Computed values

PBEsol, harmonic gives Cs2BiInI6 [Fm-3m] a minimum PBEsol ω<sub>opt</sub> at Γ (< 0 if imaginary) of -18 1/cm, a highest Γ-point phonon frequency without LO-TO splitting (PBEsol) of 113 1/cm, a min ω<sub>ph</sub>(q) over cell-doubling q (PBEsol, < 0 if imaginary) of -18 1/cm, a most negative phonon frequency (PBEsol, 0 if no imaginary modes) of -18 1/cm, a PBEsol highest phonon frequency ω<sub>max</sub> of 132 1/cm and an octahedral rotation mode frequency in PBEsol (negative values denote imaginary frequencies) of -18 1/cm.

PBEsol, harmonic gives K<sub>3</sub>Rh<sub>6</sub>Ge<sub>2</sub>Sb<sub>4</sub> [#139] a minimum PBEsol ω<sub>opt</sub> at Γ (< 0 if imaginary) of 23 1/cm, a highest Γ-point phonon frequency without LO-TO splitting (PBEsol) of 258 1/cm, a min ω<sub>ph</sub>(q) over cell-doubling q (PBEsol, < 0 if imaginary) of 13 1/cm, a most negative phonon frequency (PBEsol, 0 if no imaginary modes) of 0 1/cm, a PBEsol highest phonon frequency ω<sub>max</sub> of 259 1/cm and a mean vibrational frequency calculated with the PBEsol functional of 150 1/cm.

PBEsol, harmonic predicts that K<sub>2</sub>Ti(BO<sub>3</sub>)<sub>2</sub> [#166] has a minimum PBEsol ω<sub>opt</sub> at Γ (< 0 if imaginary) of 75 1/cm, a highest Γ-point phonon frequency without LO-TO splitting (PBEsol) of 1175 1/cm, a min ω<sub>ph</sub>(q) over cell-doubling q (PBEsol, < 0 if imaginary) of 61 1/cm, a most negative phonon frequency (PBEsol, 0 if no imaginary modes) of 0 1/cm, a PBEsol highest phonon frequency ω<sub>max</sub> of 1371 1/cm and a mean vibrational frequency calculated with the PBEsol functional of 465 1/cm.

PBEsol, harmonic gives LuCoGeH<sub>2</sub> [#187] a minimum PBEsol ω<sub>opt</sub> at Γ (< 0 if imaginary) of 66 1/cm, a highest Γ-point phonon frequency without LO-TO splitting (PBEsol) of 1964 1/cm, a min ω<sub>ph</sub>(q) over cell-doubling q (PBEsol, < 0 if imaginary) of 37 1/cm, a most negative phonon frequency (PBEsol, 0 if no imaginary modes) of 0 1/cm, a PBEsol highest phonon frequency ω<sub>max</sub> of 1964 1/cm and a mean vibrational frequency calculated with the PBEsol functional of 495 1/cm.

PBEsol, harmonic predicts that Na<sub>3</sub>VO<sub>4</sub> [#121] has a minimum PBEsol ω<sub>opt</sub> at Γ (< 0 if imaginary) of 133 1/cm, a highest Γ-point phonon frequency without LO-TO splitting (PBEsol) of 822 1/cm, a min ω<sub>ph</sub>(q) over cell-doubling q (PBEsol, < 0 if imaginary) of 50 1/cm, a most negative phonon frequency (PBEsol, 0 if no imaginary modes) of 0 1/cm, a PBEsol highest phonon frequency ω<sub>max</sub> of 874 1/cm and a mean vibrational frequency calculated with the PBEsol functional of 329 1/cm.

PBEsol, harmonic gives HfIrAl [#189] a minimum PBEsol ω<sub>opt</sub> at Γ (< 0 if imaginary) of 101 1/cm, a highest Γ-point phonon frequency without LO-TO splitting (PBEsol) of 347 1/cm, a min ω<sub>ph</sub>(q) over cell-doubling q (PBEsol, < 0 if imaginary) of -124 1/cm, a most negative phonon frequency (PBEsol, 0 if no imaginary modes) of -124 1/cm and a PBEsol highest phonon frequency ω<sub>max</sub> of 347 1/cm.

PBEsol, harmonic predicts that TlSe-type TlInSe<sub>2</sub> (element: Tl) has a minimum PBEsol ω<sub>opt</sub> at Γ (< 0 if imaginary) of 19 1/cm, a highest Γ-point phonon frequency without LO-TO splitting (PBEsol) of 228 1/cm, a min ω<sub>ph</sub>(q) over cell-doubling q (PBEsol, < 0 if imaginary) of 13 1/cm, a most negative phonon frequency (PBEsol, 0 if no imaginary modes) of 0 1/cm, a PBEsol highest phonon frequency ω<sub>max</sub> of 228 1/cm and a mean vibrational frequency calculated with the PBEsol functional of 100 1/cm.

PBEsol, harmonic predicts that Cs<sub>2</sub>BaPa<sub>2</sub>O<sub>7</sub> [#139] has a minimum PBEsol ω<sub>opt</sub> at Γ (< 0 if imaginary) of 49 1/cm, a highest Γ-point phonon frequency without LO-TO splitting (PBEsol) of 665 1/cm, a min ω<sub>ph</sub>(q) over cell-doubling q (PBEsol, < 0 if imaginary) of -54 1/cm, a most negative phonon frequency (PBEsol, 0 if no imaginary modes) of -54 1/cm and a PBEsol highest phonon frequency ω<sub>max</sub> of 767 1/cm.

PBEsol, harmonic predicts that TlBa<sub>2</sub>PaO<sub>6</sub> [#14] has a minimum PBEsol ω<sub>opt</sub> at Γ (< 0 if imaginary) of 59 1/cm, a highest Γ-point phonon frequency without LO-TO splitting (PBEsol) of 674 1/cm, a min ω<sub>ph</sub>(q) over cell-doubling q (PBEsol, < 0 if imaginary) of 41 1/cm, a most negative phonon frequency (PBEsol, 0 if no imaginary modes) of 0 1/cm, a PBEsol highest phonon frequency ω<sub>max</sub> of 677 1/cm and a mean vibrational frequency calculated with the PBEsol functional of 233 1/cm.

PBEsol, harmonic gives LiRhSe<sub>2</sub> [#160] a minimum PBEsol ω<sub>opt</sub> at Γ (< 0 if imaginary) of 153 1/cm, a highest Γ-point phonon frequency without LO-TO splitting (PBEsol) of 393 1/cm, a min ω<sub>ph</sub>(q) over cell-doubling q (PBEsol, < 0 if imaginary) of 9 1/cm, a most negative phonon frequency (PBEsol, 0 if no imaginary modes) of 0 1/cm, a PBEsol highest phonon frequency ω<sub>max</sub> of 436 1/cm and a mean vibrational frequency calculated with the PBEsol functional of 203 1/cm.

PBEsol, harmonic predicts that ScCoH6 [R-3m] has a minimum PBEsol ω<sub>opt</sub> at Γ (< 0 if imaginary) of -29 1/cm, a highest Γ-point phonon frequency without LO-TO splitting (PBEsol) of 2008 1/cm, a min ω<sub>ph</sub>(q) over cell-doubling q (PBEsol, < 0 if imaginary) of -202 1/cm, a most negative phonon frequency (PBEsol, 0 if no imaginary modes) of -202 1/cm and a PBEsol highest phonon frequency ω<sub>max</sub> of 2028 1/cm.

PBEsol, harmonic gives TlRhSnBr<sub>6</sub> [#146] a minimum PBEsol ω<sub>opt</sub> at Γ (< 0 if imaginary) of 16 1/cm, a highest Γ-point phonon frequency without LO-TO splitting (PBEsol) of 257 1/cm, a min ω<sub>ph</sub>(q) over cell-doubling q (PBEsol, < 0 if imaginary) of 10 1/cm, a most negative phonon frequency (PBEsol, 0 if no imaginary modes) of 0 1/cm, a PBEsol highest phonon frequency ω<sub>max</sub> of 260 1/cm and a mean vibrational frequency calculated with the PBEsol functional of 108 1/cm.

PBEsol, harmonic gives epsilon-NbN [P63/mmc] a minimum PBEsol ω<sub>opt</sub> at Γ (< 0 if imaginary) of 124 1/cm, a highest Γ-point phonon frequency without LO-TO splitting (PBEsol) of 571 1/cm, a min ω<sub>ph</sub>(q) over cell-doubling q (PBEsol, < 0 if imaginary) of -144 1/cm, a most negative phonon frequency (PBEsol, 0 if no imaginary modes) of -144 1/cm and a PBEsol highest phonon frequency ω<sub>max</sub> of 580 1/cm.

PBEsol, harmonic predicts that CaB<sub>2</sub>S<sub>4</sub> [#82] has a minimum PBEsol ω<sub>opt</sub> at Γ (< 0 if imaginary) of 121 1/cm, a highest Γ-point phonon frequency without LO-TO splitting (PBEsol) of 684 1/cm, a min ω<sub>ph</sub>(q) over cell-doubling q (PBEsol, < 0 if imaginary) of 91 1/cm, a most negative phonon frequency (PBEsol, 0 if no imaginary modes) of 0 1/cm, a PBEsol highest phonon frequency ω<sub>max</sub> of 721 1/cm and a mean vibrational frequency calculated with the PBEsol functional of 352 1/cm.

PBEsol, harmonic predicts that perovskite CaTiO<sub>3</sub> [#62] (element: Ti) has a minimum PBEsol ω<sub>opt</sub> at Γ (< 0 if imaginary) of 33 1/cm, a highest Γ-point phonon frequency without LO-TO splitting (PBEsol) of 798 1/cm, a min ω<sub>ph</sub>(q) over cell-doubling q (PBEsol, < 0 if imaginary) of 62 1/cm, a most negative phonon frequency (PBEsol, 0 if no imaginary modes) of 0 1/cm, a PBEsol highest phonon frequency ω<sub>max</sub> of 798 1/cm and a mean vibrational frequency calculated with the PBEsol functional of 338 1/cm.

PBEsol, harmonic predicts that LiErS<sub>2</sub> [#186] has a minimum PBEsol ω<sub>opt</sub> at Γ (< 0 if imaginary) of 28 1/cm, a highest Γ-point phonon frequency without LO-TO splitting (PBEsol) of 388 1/cm, a min ω<sub>ph</sub>(q) over cell-doubling q (PBEsol, < 0 if imaginary) of 19 1/cm, a most negative phonon frequency (PBEsol, 0 if no imaginary modes) of 0 1/cm, a PBEsol highest phonon frequency ω<sub>max</sub> of 388 1/cm and a mean vibrational frequency calculated with the PBEsol functional of 197 1/cm.

PBEsol, harmonic predicts that Lu<sub>3</sub>O<sub>4</sub>Cl [#8] has a minimum PBEsol ω<sub>opt</sub> at Γ (< 0 if imaginary) of 91 1/cm, a highest Γ-point phonon frequency without LO-TO splitting (PBEsol) of 563 1/cm, a min ω<sub>ph</sub>(q) over cell-doubling q (PBEsol, < 0 if imaginary) of 44 1/cm, a most negative phonon frequency (PBEsol, 0 if no imaginary modes) of 0 1/cm, a PBEsol highest phonon frequency ω<sub>max</sub> of 618 1/cm and a mean vibrational frequency calculated with the PBEsol functional of 284 1/cm.

PBEsol, harmonic gives MgRhGe [#129] a minimum PBEsol ω<sub>opt</sub> at Γ (< 0 if imaginary) of 137 1/cm, a highest Γ-point phonon frequency without LO-TO splitting (PBEsol) of 290 1/cm, a min ω<sub>ph</sub>(q) over cell-doubling q (PBEsol, < 0 if imaginary) of 38 1/cm, a most negative phonon frequency (PBEsol, 0 if no imaginary modes) of 0 1/cm, a PBEsol highest phonon frequency ω<sub>max</sub> of 290 1/cm and a mean vibrational frequency calculated with the PBEsol functional of 182 1/cm.

PBEsol, harmonic gives BaAg2SnS4 [I222] (element: Ba) a minimum PBEsol ω<sub>opt</sub> at Γ (< 0 if imaginary) of 43 1/cm, a highest Γ-point phonon frequency without LO-TO splitting (PBEsol) of 341 1/cm, a min ω<sub>ph</sub>(q) over cell-doubling q (PBEsol, < 0 if imaginary) of 33 1/cm, a PBEsol highest phonon frequency ω<sub>max</sub> of 345 1/cm, a mean vibrational frequency calculated with the PBEsol functional of 155 1/cm and a ratio of upper to lower edge frequency of the lowest phonon band gap (PBEsol, 1 if no gap) of 1.17.

PBEsol, harmonic gives LiDyS<sub>2</sub> [#186] a minimum PBEsol ω<sub>opt</sub> at Γ (< 0 if imaginary) of 25 1/cm, a highest Γ-point phonon frequency without LO-TO splitting (PBEsol) of 383 1/cm, a min ω<sub>ph</sub>(q) over cell-doubling q (PBEsol, < 0 if imaginary) of 18 1/cm, a most negative phonon frequency (PBEsol, 0 if no imaginary modes) of 0 1/cm, a PBEsol highest phonon frequency ω<sub>max</sub> of 383 1/cm and a mean vibrational frequency calculated with the PBEsol functional of 194 1/cm.

PBEsol, harmonic predicts that K<sub>2</sub>ZrO<sub>3</sub> [#12] has a minimum PBEsol ω<sub>opt</sub> at Γ (< 0 if imaginary) of 58 1/cm, a highest Γ-point phonon frequency without LO-TO splitting (PBEsol) of 586 1/cm, a min ω<sub>ph</sub>(q) over cell-doubling q (PBEsol, < 0 if imaginary) of 50 1/cm, a most negative phonon frequency (PBEsol, 0 if no imaginary modes) of 0 1/cm, a PBEsol highest phonon frequency ω<sub>max</sub> of 591 1/cm and a mean vibrational frequency calculated with the PBEsol functional of 274 1/cm.

PBEsol, harmonic gives K2LaNbO5 [P4/nmm] a minimum PBEsol ω<sub>opt</sub> at Γ (< 0 if imaginary) of 35 1/cm, a highest Γ-point phonon frequency without LO-TO splitting (PBEsol) of 763 1/cm, a min ω<sub>ph</sub>(q) over cell-doubling q (PBEsol, < 0 if imaginary) of -59 1/cm, a most negative phonon frequency (PBEsol, 0 if no imaginary modes) of -59 1/cm and a PBEsol highest phonon frequency ω<sub>max</sub> of 792 1/cm.

PBEsol, harmonic predicts that CsTlHfF<sub>6</sub> [#156] has a minimum PBEsol ω<sub>opt</sub> at Γ (< 0 if imaginary) of 22 1/cm, a highest Γ-point phonon frequency without LO-TO splitting (PBEsol) of 573 1/cm, a min ω<sub>ph</sub>(q) over cell-doubling q (PBEsol, < 0 if imaginary) of 9 1/cm and a PBEsol highest phonon frequency ω<sub>max</sub> of 575 1/cm.

PBEsol, harmonic predicts that BaAu2Se2 [Fmmm] has a minimum PBEsol ω<sub>opt</sub> at Γ (< 0 if imaginary) of 40 1/cm, a highest Γ-point phonon frequency without LO-TO splitting (PBEsol) of 221 1/cm, a min ω<sub>ph</sub>(q) over cell-doubling q (PBEsol, < 0 if imaginary) of 21 1/cm, a most negative phonon frequency (PBEsol, 0 if no imaginary modes) of 0 1/cm, a PBEsol highest phonon frequency ω<sub>max</sub> of 242 1/cm and a mean vibrational frequency calculated with the PBEsol functional of 96 1/cm.

PBEsol, harmonic gives K<sub>3</sub>SbS<sub>4</sub> [#217] a minimum PBEsol ω<sub>opt</sub> at Γ (< 0 if imaginary) of 63 1/cm, a highest Γ-point phonon frequency without LO-TO splitting (PBEsol) of 350 1/cm, a min ω<sub>ph</sub>(q) over cell-doubling q (PBEsol, < 0 if imaginary) of -38 1/cm, a most negative phonon frequency (PBEsol, 0 if no imaginary modes) of -38 1/cm and a PBEsol highest phonon frequency ω<sub>max</sub> of 369 1/cm. Measurements on K3SbS4 (Cmc21) find a highest zone-centre phonon of 390 cm⁻¹ (powder, Raman).

PBEsol, harmonic gives Ba<sub>2</sub>ThTiO<sub>6</sub> [#225] a minimum PBEsol ω<sub>opt</sub> at Γ (< 0 if imaginary) of -112 1/cm, a highest Γ-point phonon frequency without LO-TO splitting (PBEsol) of 774 1/cm, a min ω<sub>ph</sub>(q) over cell-doubling q (PBEsol, < 0 if imaginary) of -76 1/cm, a most negative phonon frequency (PBEsol, 0 if no imaginary modes) of -112 1/cm, a PBEsol highest phonon frequency ω<sub>max</sub> of 774 1/cm and an octahedral rotation mode frequency in PBEsol (negative values denote imaginary frequencies) of -112 1/cm.

PBEsol, harmonic gives HgOs<sub>3</sub>O<sub>9</sub> [#191] a minimum PBEsol ω<sub>opt</sub> at Γ (< 0 if imaginary) of -29 1/cm, a highest Γ-point phonon frequency without LO-TO splitting (PBEsol) of 769 1/cm, a min ω<sub>ph</sub>(q) over cell-doubling q (PBEsol, < 0 if imaginary) of -66 1/cm, a most negative phonon frequency (PBEsol, 0 if no imaginary modes) of -66 1/cm and a PBEsol highest phonon frequency ω<sub>max</sub> of 878 1/cm.

PBEsol, harmonic predicts that UO3 [Cmmm] has a minimum PBEsol ω<sub>opt</sub> at Γ (< 0 if imaginary) of 77 1/cm, a highest Γ-point phonon frequency without LO-TO splitting (PBEsol) of 746 1/cm, a min ω<sub>ph</sub>(q) over cell-doubling q (PBEsol, < 0 if imaginary) of -231 1/cm, a most negative phonon frequency (PBEsol, 0 if no imaginary modes) of -231 1/cm and a PBEsol highest phonon frequency ω<sub>max</sub> of 827 1/cm.

PBEsol, harmonic gives NaTa(BO<sub>3</sub>)<sub>2</sub> [#148] a minimum PBEsol ω<sub>opt</sub> at Γ (< 0 if imaginary) of 142 1/cm, a highest Γ-point phonon frequency without LO-TO splitting (PBEsol) of 1224 1/cm, a min ω<sub>ph</sub>(q) over cell-doubling q (PBEsol, < 0 if imaginary) of 36 1/cm, a most negative phonon frequency (PBEsol, 0 if no imaginary modes) of 0 1/cm, a PBEsol highest phonon frequency ω<sub>max</sub> of 1410 1/cm and a mean vibrational frequency calculated with the PBEsol functional of 508 1/cm.

PBEsol, harmonic gives LuOs<sub>2</sub>Si<sub>2</sub> [#139] a minimum PBEsol ω<sub>opt</sub> at Γ (< 0 if imaginary) of 100 1/cm, a highest Γ-point phonon frequency without LO-TO splitting (PBEsol) of 466 1/cm, a min ω<sub>ph</sub>(q) over cell-doubling q (PBEsol, < 0 if imaginary) of 68 1/cm, a most negative phonon frequency (PBEsol, 0 if no imaginary modes) of 0 1/cm, a PBEsol highest phonon frequency ω<sub>max</sub> of 467 1/cm and a mean vibrational frequency calculated with the PBEsol functional of 225 1/cm.

PBEsol, harmonic predicts that CsPb2InO6 [C2/m] has a minimum PBEsol ω<sub>opt</sub> at Γ (< 0 if imaginary) of 29 1/cm, a highest Γ-point phonon frequency without LO-TO splitting (PBEsol) of 475 1/cm, a min ω<sub>ph</sub>(q) over cell-doubling q (PBEsol, < 0 if imaginary) of 14 1/cm, a most negative phonon frequency (PBEsol, 0 if no imaginary modes) of 0 1/cm, a PBEsol highest phonon frequency ω<sub>max</sub> of 499 1/cm and a mean vibrational frequency calculated with the PBEsol functional of 275 1/cm.

PBEsol, harmonic gives LuNi<sub>4</sub>P<sub>2</sub> [#136] a minimum PBEsol ω<sub>opt</sub> at Γ (< 0 if imaginary) of 101 1/cm, a highest Γ-point phonon frequency without LO-TO splitting (PBEsol) of 383 1/cm, a min ω<sub>ph</sub>(q) over cell-doubling q (PBEsol, < 0 if imaginary) of 74 1/cm, a most negative phonon frequency (PBEsol, 0 if no imaginary modes) of 0 1/cm, a PBEsol highest phonon frequency ω<sub>max</sub> of 405 1/cm and a mean vibrational frequency calculated with the PBEsol functional of 224 1/cm.